AgAlTe2 in P-4m2 by r2SCAN => computed bandgap energy 1.06 eV; vs observed: AgAlTe2 (chalcopyrite, I-42d): band gap = 2.27 eV (direct)
Fe14CoPt in Pm-3m, neutral Pt_Fe center (site 3 of 3), simulation box of 32 atoms by PBEsol => DOS near EF (about ±0.4 eV) 0.854 states/eV per atom, degree of spin polarisation around EF 0.19 %, total magnetic moment per cell 71.89 Bohr magnetons, largest single-site spin moment (m_max) 2.616 Bohr magnetons
Cs2MnSe2 in Ibam, neutral Se_i center, simulation box of 30 atoms by r2SCAN+rVV10 (remark: not the ground state) => total magnetic moment per cell 30 Bohr magnetons, largest single-site spin moment (m_max) 4.436 Bohr magnetons
SbAsSe4 in Cm by r2SCAN+D3(BJ) => harmonic mean of the directional hole effective masses 0.261 m_e, enthalpy of mixing ΔH_mix from the C2/m end members AsSe2 and SbSe2 8.823 meV atom⁻¹
LaAu2Ag2 in I4/mmm, (100) surface, 8.0 Å thick film by HISS => computed bandgap energy 0.00 eV
Mg2RhCoSb2 in Ibam by PBEsol => net spin moment 0.16 μ_B/atom
MgSn2 in P-62m, In substituting for Mg, 1 in 12 by PBEsol => DOS near EF (about ±0.4 eV) 0.511 states/eV per atom
CrFe2Rh3 in Cmmm, (010) surface, 16.8 Å thick film by PBEsol (remark: doubtful) => average distance from each atom to its closest neighbor 2.550 angstrom, extent of the slab's atomic coordinates along the surface normal 14.99 angstrom, smallest interatomic separation 2.515 angstrom
Zr2TaFe in P4mm by PBEsol => lowest zone-centre optic mode frequency (negative when imaginary) 83.76 cm-1
Hf2NbTe6 in C2/m, sheet, 2 monolayers by HSE06+D3(BJ) => DOS near EF (about ±0.2 eV) 0.372 states/eV per atom
SnWMoS6, neutral V_S center (next to 1 Mo and 2 Sn) in a sheet, simulation box of 27 atoms by r2SCAN (remark: doubtful: the moment doesn't fit the electron count, so bands are partly filled on this k-mesh) => total magnetic moment per cell 1.5 Bohr magnetons, largest single-site spin moment (m_max) 0.814 Bohr magnetons
elpasolite Cs2NaTbCl6 by r2SCAN => computed widest band gap in the vicinity of the Fermi level 1.826 eV, computed ε(lowest unoccupied) − ε(highest occupied) 1.456 eV; vs observed: Cs2NaTbCl6 (Fm-3m): optical gap = 5.08 eV (nanostructure, UV-vis absorption)
Mg4IrRh3 in R-3m, Cd substituting for Mg (next to 3 Ir and 5 Rh), 1 in 16 by HSE06 => substitution energy 1.05 eV
Sc4Au2AgGa in R-3m by PBEsol (remark: without LO-TO splitting) => maximum zone-center phonon frequency (no LO-TO splitting) 215 cm-1
tetrataenite (FeNi), (110) surface, 5.2 Å thick film by WC => DOS near EF (about ±0.2 eV) 1.018 states/eV per atom, degree of spin polarisation around EF -63.19 %, largest single-site spin moment (m_max) 3.007 Bohr magnetons
RuAl2 in Fddd, Pt substituting for Al, 1 in 16 by HSE06 (remark: doubtful: it includes the strain energy of another functional's geometry) => substitution energy 1.82 eV
Co2GaGe in Fm-3m, (110) surface, 6.1 Å thick film by PBEsol => γ_surf 1.23 J/m²
ilmenite-type ZnTiO3, Ge_Zn center, 1 out of 8 by HSE06 (remark: doubtful) => computed widest band gap in the vicinity of the Fermi level 2.690 eV; vs observed: undoped ZnTiO3 (R-3): band gap = 3.06 eV
CsYHgSe3 in Cmcm, (110) surface, 12.2 Å film by r2SCAN => electron affinity (EA) 3.03 eV
PtS in P4_2/m, Ir_Pt center (site 1 of 3), 1 out of 16 by LDA (remark: doubtful: the moment doesn't fit the electron count, so bands are partly filled on this k-mesh) => total magnetic moment per cell 0.596 Bohr magnetons, largest single-site spin moment (m_max) 0.316 Bohr magnetons
K2Li2SnTe4 in Fmm2 by MVS => conduction-band effective mass 0.47 m_e
A15 Mo3Ge by WC => DOS near EF (about ±0.4 eV) 0.512 states/eV per atom
Y5Ag in P4/mmm by r2SCAN+D3(BJ)+SOC => formation energy from the elements -0.06 eV/atom
Ti2Si in I4/mcm, (100) surface, 15.2 Å thick film by PBEsol => work function φ 3.09 eV
YSc4N5 in I4/m, (100) surface, 14.4 Å thick film by r2SCAN => computed bandgap energy 0.64 eV
Al3B3N3Sb2P in P31m by LDA => computed bandgap energy 0.00 eV
SrCaRh2Ge2 in P4mm, Sc_Ca center, 1 out of 4 by PBEsol => DOS near EF (about ±0.4 eV) 0.567 states/eV per atom
Al6PAs5 in C222, neutral V_As center (site 3 of 3), 48-atom supercell, referenced to the pure elements by LDA (remark: doubtful: it includes the strain energy of another functional's geometry) => formation enthalpy 4.13 eV
V4FeGe3 in I4/mcm by r2SCAN => net spin moment 0.36 μ_B/atom
Ta4W3Mo4 in C2/m, (110) surface, 4.4 Å thick film by r2SCAN => γ_surf 3.11 J/m²
Cu4Al in P21/m, (001) surface, 12.7 Å film by HSE06 => DOS near EF (about ±0.2 eV) 0.296 states/eV per atom
D022 NbPd3 in I4/mmm, Al_Pd center (site 2 of 2), 1 out of 27 by r2SCAN => DOS near EF (about ±0.4 eV) 0.522 states/eV per atom